Calculated properties

According to DFT (PBEsol), ordered Zr1.5Ti0.5N (Pm) ((010)-plane biaxial strain: +1.2%) has a volume of 15.1 Å³/atom. According to PET-OMAD-S+D3(BJ) (machine-learned potential), ordered In0.5Al0.5Sb (P3m1) ((0001)-plane biaxial strain: +0.5%) has a volume of 30.8 Å³/atom. At the EAM (force field) level, Fe3Ni2 (Fmmm) ((001)-plane biaxial strain: +1%) shows a volume of 11.4 Å³/atom. According to DFT (PBE), WVB2 (Pmm2) has a volume of 10.8 Å³/atom. At the EAM (force field) level, L12 PdAu3 (Pm-3m) (-1.5% uniaxial strain along [001]) shows a volume of 16.4 Å³/atom. According to DFT (PBE), zincblende gallium arsenide has a volume of 23.8 Å³/atom. In experiments on GaAs (F-43m), the volume is 22.59 Å³/atom (diffraction). According to DFT (PBEsol), Ti2HfCN2 (Immm) has a volume of 10.3 Å³/atom. According to DFT (PBEsol), Bi7Br3 (C2/m) (at 2 gigapascals) has a volume of 31.2 Å³/atom.